Calculated properties

According to PET-MAD-S 1.6 (machine-learned potential), Hf2MoN3 in P-3m1 has a lowest q = 0 optical phonon frequency ν_opt (minus sign if imaginary) of 97.76 1/cm.
At the PET-MAD-S 1.6 (machine-learned potential) level, In5PAs3Sb in Cm shows a lowest q = 0 optical phonon frequency ν_opt (minus sign if imaginary) of 43.85 1/cm.
At the LDA level, 1T-PtSe2 in P-3m1, #164 (+2.4% (0001) biaxial strain) shows a lowest q = 0 optical phonon frequency ν_opt (minus sign if imaginary) of 156.3 1/cm.
According to r2SCAN, tetragonal ordered Zn0.5Cd0.5O in P4/mmm, #123 (+2.4% (100) biaxial strain) has a lowest q = 0 optical phonon frequency ν_opt (minus sign if imaginary) of -155.2 1/cm.
At the PET-OMAD-S (machine-learned potential) level, a 2D sheet of NiPS3 (biaxially strained in plane by +1.5%) shows a lowest q = 0 optical phonon frequency ν_opt (minus sign if imaginary) of 65.66 1/cm.
According to PBE+D3, trigonal Cd2HgTe3 in P3m1, #156 has a lowest q = 0 optical phonon frequency ν_opt (minus sign if imaginary) of 14.71 1/cm.
According to r2SCAN, Ta2O5 in Cmmm has a lowest q = 0 optical phonon frequency ν_opt (minus sign if imaginary) of -34.33 1/cm, a relative permittivity εr (electronic contribution, averaged over directions) of 4.885 and an orientationally averaged refractive index in the long-wavelength limit of 2.210. Experimentally, Ta2O5 (phase not stated) has an electronic permittivity of 4.84 (refractive index squared) and a refractive index of 2.28 (at 400 nm).
According to PET-MAD-S 1.6 (machine-learned potential), In4Al2N5Sb in Cm has a lowest q = 0 optical phonon frequency ν_opt (minus sign if imaginary) of -59.05 1/cm.
According to EAM (force field), rhombohedral AlCu2Ni in R3m, #160 (remark: doubtful: it relaxed to a cell whose proportions differ from the given one's by over 8%) has a lowest q = 0 optical phonon frequency ν_opt (minus sign if imaginary) of 61.07 1/cm.
At the PBEsol level, α-CsCl (-1.5% (111) biaxial strain) shows a lowest q = 0 optical phonon frequency ν_opt (minus sign if imaginary) of 87.13 1/cm and a relative permittivity εr (electronic contribution, averaged over directions) of 3.006. As measured, unstrained CsCl (Pm-3m) has an electronic permittivity of 2.6 (table mostly at 300 K).
At the SevenNet-l3i5 (machine-learned potential) level, rhombohedral FeBiO3 (external pressure of 7.5 GPa) shows a lowest q = 0 optical phonon frequency ν_opt (minus sign if imaginary) of 103.5 1/cm.
According to MACE-MPA-0 (machine-learned potential), tetragonal Pt2AgNi in P4/mmm, #123 has a lowest q = 0 optical phonon frequency ν_opt (minus sign if imaginary) of 100.4 1/cm.
According to SevenNet-l3i5 (machine-learned potential), cubic BiCrSrCaSe6 in F-43m, #216 has a lowest q = 0 optical phonon frequency ν_opt (minus sign if imaginary) of -137.8 1/cm.
At the PET-MAD-S 1.6 (machine-learned potential) level, orthorhombic PbGeSi4 in Imm2, #44 shows a lowest q = 0 optical phonon frequency ν_opt (minus sign if imaginary) of 66.01 1/cm.
At the PBEsol level, fluorite ThO2 (-2% (001) biaxial strain) shows a lowest q = 0 optical phonon frequency ν_opt (minus sign if imaginary) of 303.7 1/cm, a relative permittivity εr (electronic contribution, averaged over directions) of 4.910, an orientationally averaged refractive index in the long-wavelength limit of 2.216 and a birefringence (ne − no) of 0.038. In experiments on unstrained ThO2 (Fm-3m), the electronic permittivity is 4.7 (295 K, infrared ellipsometry) and the refractive index is 2.2 (visible spectrum).
At the r2SCAN level, CrB-type AlHf in Cmcm, #63 shows a lowest q = 0 optical phonon frequency ν_opt (minus sign if imaginary) of 92.06 1/cm.
According to SevenNet-l3i5 (machine-learned potential), BaPbHf2O6 in P4/mmm has a lowest q = 0 optical phonon frequency ν_opt (minus sign if imaginary) of -79.90 1/cm.
According to PBE, trigonal ZnHgCdS3 in P3m1, #156 (-1% (0001) biaxial strain) has a lowest q = 0 optical phonon frequency ν_opt (minus sign if imaginary) of 28.29 1/cm.
At the MACE-MPA-0 (machine-learned potential) level, rhombohedral Ga3Al2As3Bi2 in R3m, #160 shows a lowest q = 0 optical phonon frequency ν_opt (minus sign if imaginary) of 28.37 1/cm.
According to PBE, rutile SnO2 in P42/mnm (-2.4% biaxial strain in the (110) plane) has a lowest q = 0 optical phonon frequency ν_opt (minus sign if imaginary) of 72.40 1/cm.
According to SevenNet-0 (machine-learned potential), orthorhombic ordered Si0.5Ge0.5 in Imm2, #44 (-1% (001) biaxial strain) has a lowest q = 0 optical phonon frequency ν_opt (minus sign if imaginary) of 70.16 1/cm.
At the PBE level, trigonal Mg2CdAs2 in P-3m1, #164 shows a lowest q = 0 optical phonon frequency ν_opt (minus sign if imaginary) of 51.68 1/cm.
According to SevenNet-l3i5 (machine-learned potential), cubic Co4NbTi in F-43m, #216 has a lowest q = 0 optical phonon frequency ν_opt (minus sign if imaginary) of 58.48 1/cm.
According to MACE-MPA-0 (machine-learned potential), trigonal ordered CdS0.5Se0.5 in P3m1, #156 ((11-20)-plane biaxial strain: +3%, cell clamped out of plane) has a lowest q = 0 optical phonon frequency ν_opt (minus sign if imaginary) of 41.37 1/cm.
At the SevenNet-l3i5 (machine-learned potential) level, cubic ZnAu3 in Pm-3m, #221 shows a lowest q = 0 optical phonon frequency ν_opt (minus sign if imaginary) of 46.92 1/cm.
According to PBEsol, wurtzite HgTe in P63mc has a lowest q = 0 optical phonon frequency ν_opt (minus sign if imaginary) of 17.14 1/cm.
At the WC level, tetragonal GaSrLiP2 in I-4m2, #119 shows a lowest q = 0 optical phonon frequency ν_opt (minus sign if imaginary) of 82.29 1/cm.
According to MACE-MPA-0 (machine-learned potential), trigonal PbLi2SiO4 in P3121, #152 has a lowest q = 0 optical phonon frequency ν_opt (minus sign if imaginary) of -38.29 1/cm.
At the PET-OMAD-S (machine-learned potential) level, MoPN3 in Amm2 shows a lowest q = 0 optical phonon frequency ν_opt (minus sign if imaginary) of 153.7 1/cm.
At the PET-OMAD-S (machine-learned potential) level, LiAlPI in R3m shows a lowest q = 0 optical phonon frequency ν_opt (minus sign if imaginary) of 68.02 1/cm.
According to PBEsol, orthorhombic ordered W0.5Mo0.5 in Cmme, #67 has a lowest q = 0 optical phonon frequency ν_opt (minus sign if imaginary) of 104.5 1/cm.
At the PBEsol level, CuP2 in P21/c (+2.4% uniaxial strain along [010], other dimensions held) shows a lowest q = 0 optical phonon frequency ν_opt (minus sign if imaginary) of 90.61 1/cm.